Simulation summary

monoclinic V3TiO9 in C2/m, No. 12 by r2SCAN+U (remark: the magnetic order is undecided) → largest atomic moment 0.70 μB, magnetisation 0.08 T, lead of parallel spins over the best other order 0.0 meV per magnetic atom
tetragonal SnAlV4 in P4/mmm, No. 123 by DFT-r2SCAN → largest atomic moment 1.49 μB, magnetisation 0.00 T, size of the spin polarisation at Fermi level 0.00 %
trigonal AlFe8Nb3 in P3m1, No. 156 by DFT-r2SCAN → largest atomic moment 3.19 μB, magnetisation 0.00 T, size of the spin polarisation at Fermi level 0.00 %, lead of parallel spins over the best other order -35 meV per magnetic atom
monoclinic MnSe2O5 in C2/c, No. 15 by r2SCAN+U → largest atomic moment 4.26 μB, magnetisation 0.00 T, lead of parallel spins over the best other order -3 meV per magnetic atom
orthorhombic Ga6Fe6Hf in Immm, No. 71 by DFT-r2SCAN → largest atomic moment 2.53 μB, magnetisation 0.90 T, size of the spin polarisation at Fermi level 42 %, lead of parallel spins over the best other order 28 meV per magnetic atom
L12 Mn3Sb by DFT-r2SCAN → largest atomic moment 4.00 μB, magnetisation 0.57 T, size of the spin polarisation at Fermi level 49 %, lead of parallel spins over the best other order -119 meV per magnetic atom
monoclinic VBa2O4 in P2_1/c, No. 14 by r2SCAN+U (remark: the magnetic order is undecided) → largest atomic moment 0.69 μB, magnetisation 0.00 T, lead of parallel spins over the best other order -0.2 meV per magnetic atom
orthorhombic Pt2Sc7Te2 in Imm2, No. 44 by r2SCAN+rVV10 (remark: the magnetic order is undecided) → largest atomic moment 0.12 μB, magnetisation 0.03 T, size of the spin polarisation at Fermi level 7 %
NaIrF5 in C2/c by DFT-r2SCAN (remark: the magnetic order is undecided) → largest atomic moment 0.49 μB, magnetisation 0.00 T, lead of parallel spins over the best other order -1 meV per magnetic atom
orthorhombic Mn2CaO4 in Pbcm, No. 57 by r2SCAN+U → largest atomic moment 3.30 μB, magnetisation 0.00 T, lead of parallel spins over the best other order -33 meV per magnetic atom [experiment: ordered moment 3.6 μB (orthorhombic, for Mn, 4.2 K)]
cubic AlFeSr2O6 in Fm-3m, No. 225 by r2SCAN+U → largest atomic moment 2.70 μB, magnetisation 0.00 T, size of the spin polarisation at Fermi level 0.00 %, lead of parallel spins over the best other order -5 meV per magnetic atom
tetragonal Cr2Sr3O6 in I4/mmm, No. 139 by r2SCAN+U (remark: the magnetic order is undecided) → largest atomic moment 2.30 μB, magnetisation 0.00 T, lead of parallel spins over the best other order -1 meV per magnetic atom
rhombohedral Co3Mn4 in R-3, No. 148 by DFT-r2SCAN → largest atomic moment 3.44 μB, magnetisation 1.83 T, size of the spin polarisation at Fermi level 85 %, lead of parallel spins over the best other order -116 meV per magnetic atom
tetragonal CoK2CsO2 in I4/mmm, No. 139 by DFT-r2SCAN → largest atomic moment 1.69 μB, magnetisation 0.00 T, lead of parallel spins over the best other order -4 meV per magnetic atom
hexagonal Fe6ZrGe6 in P6/mmm, No. 191 by DFT-r2SCAN → largest atomic moment 2.54 μB, magnetisation 0.00 T, size of the spin polarisation at Fermi level 0.00 %, lead of parallel spins over the best other order -33 meV per magnetic atom [experiment: ordered moment 1.96 μB (for Fe, 2 K, powder neutron diffraction)]
orthorhombic VTiLiO4 in Imma, No. 74 by r2SCAN+U → largest atomic moment 1.49 μB, magnetisation 0.00 T, lead of parallel spins over the best other order -8 meV per magnetic atom
FeCo3Ni3 in P63/m by DFT-r2SCAN → largest atomic moment 2.98 μB, magnetisation 1.57 T, size of the spin polarisation at Fermi level 53 %, lead of parallel spins over the best other order 97 meV per magnetic atom
monoclinic V4Ni2O9 in Cc, No. 9 by r2SCAN+U+rVV10 (remark: the magnetic order is undecided) → largest atomic moment 1.65 μB, magnetisation 0.16 T, lead of parallel spins over the best other order -23 meV per magnetic atom
tetragonal In4MgSc3 in I4/mmm, No. 139 by DFT-r2SCAN (remark: the magnetic order is undecided) → largest atomic moment 0.38 μB, magnetisation 0.06 T, size of the spin polarisation at Fermi level 10 %, lead of parallel spins over the best other order 1 meV per magnetic atom
hübnerite (manganese(II) tungstate) by DFT-HSE06 → largest atomic moment 4.20 μB, magnetisation 0.00 T, lead of parallel spins over the best other order -9 meV per magnetic atom [experiment: ordered moment 4.42 μB (for Mn)]
Sc7V9O24 in P1 by r2SCAN+U (remark: the magnetic order is undecided) → largest atomic moment 1.57 μB, magnetisation 0.47 T, lead of parallel spins over the best other order 0.0 meV per magnetic atom
cubic Mn4Cu3SrO12 in Im-3, No. 204 by r2SCAN+U → largest atomic moment 2.61 μB, magnetisation 0.55 T, lead of parallel spins over the best other order -60 meV per magnetic atom
tetragonal PtLa2 in P4/mmm, No. 123 by DFT-r2SCAN (remark: the magnetic order is undecided) → largest atomic moment 0.05 μB, magnetisation 0.02 T, size of the spin polarisation at Fermi level 12 %
monoclinic V9O22 in P2_1/m, No. 11 by DFT-r2SCAN (remark: the magnetic order is undecided) → largest atomic moment 0.31 μB, magnetisation 0.03 T, size of the spin polarisation at Fermi level 91 %, lead of parallel spins over the best other order 0.0 meV per magnetic atom